[WC] Ti6GeSb (Amm2), 1 + 1 superlattice: volume = 16.4 Å³ per atom
[DFT (PBEsol)] Pd2AgSn (Fm-3m, no. 225): volume = 16.3 Å³ per atom
[SevenNet-0 (machine-learned potential)] MnNiN (P2/m, no. 10), (1,1) superlattice: volume = 9.6 Å³ per atom
[SCAN+rVV10] 1T-CrTe2: volume = 25.8 Å³ per atom
[MACE-MPA-0 (machine-learned potential)] Hf3Si (Pm-3n, no. 223): volume = 18.7 Å³ per atom
[DFT (r2SCAN)] rock-salt CdS (Fm-3m): volume = 20.3 Å³ per atom [expt.: CdS (F-43m): volume 24.81 Å³/atom (diffraction)]
[PET-OMAD-S (machine-learned potential)] IrSnPb (P4/mmm), 2 + 2 superlattice: volume = 22.6 Å³ per atom
[DFT (PBEsol)] NbMoIr2Co4 (C2, no. 5), (2,2) superlattice: volume = 12.5 Å³ per atom
[DFT (r2SCAN)] CdZn5Se6 (R3, no. 146): volume = 23.7 Å³ per atom
[hybrid DFT (HSE06)] HfZrNi2Si4 (P4mm, no. 99): volume = 14.9 Å³ per atom
[LAK] ordered Ni3Si0.5Ge0.5 (Fm-3m, no. 225), (1,1) superlattice: volume = 11.2 Å³ per atom
[MACE-MPA-0 (machine-learned potential)] Zr2Ta2FeCo (P422, no. 89), (2,2) superlattice: volume = 17.0 Å³ per atom
[TM] TaCo2 (Fd-3m, no. 227): volume = 12.3 Å³ per atom [expt.: volume 12.59 Å³/atom (diffraction)]
[SevenNet-l3i5 (machine-learned potential)] TaNbPd (P4/mbm, no. 127), (1,1) superlattice: volume = 17.9 Å³ per atom
[DFT (PBEsol)] WPtPd (Imm2, no. 44): volume = 14.8 Å³ per atom
[MACE-MPA-0 (machine-learned potential)] Co2HfSiGe (I4mm, no. 107), (3,3) superlattice: volume = 14.0 Å³ per atom
[DFT (PBEsol)] InGa3P2As2 (P-4m2): volume = 22.6 Å³ per atom
[DFT (r2SCAN)] Nb2Ta2Co6AgIr (R3m, no. 160), (1,1) superlattice: volume = 13.5 Å³ per atom
[SevenNet-l3i5 (machine-learned potential)] cubic BaSnO3 (Pm-3m, no. 221): volume = 14.7 Å³ per atom [expt.: volume 13.87 Å³/atom (diffraction)]
[DFT (PBEsol)] Ta2Rh2Cu2Ni3Pt3 (R3m, no. 160), (2,2) superlattice: volume = 13.7 Å³ per atom
[DFT (PBEsol)] Ru2CoNi2Al3 (R3m, no. 160): volume = 12.2 Å³ per atom
[DFT (r2SCAN)] NaScS2 (P3m1, no. 156): volume = 20.3 Å³ per atom
[SevenNet-l3i5 (machine-learned potential)] ZrNi2Si2 (I4/mmm, no. 139): volume = 13.8 Å³ per atom [expt.: volume 13.61 Å³/atom (diffraction)]
[EAM (force field)] Zr4Co4NiPd (Pmmn, no. 59), (2,2) superlattice: volume = 15.9 Å³ per atom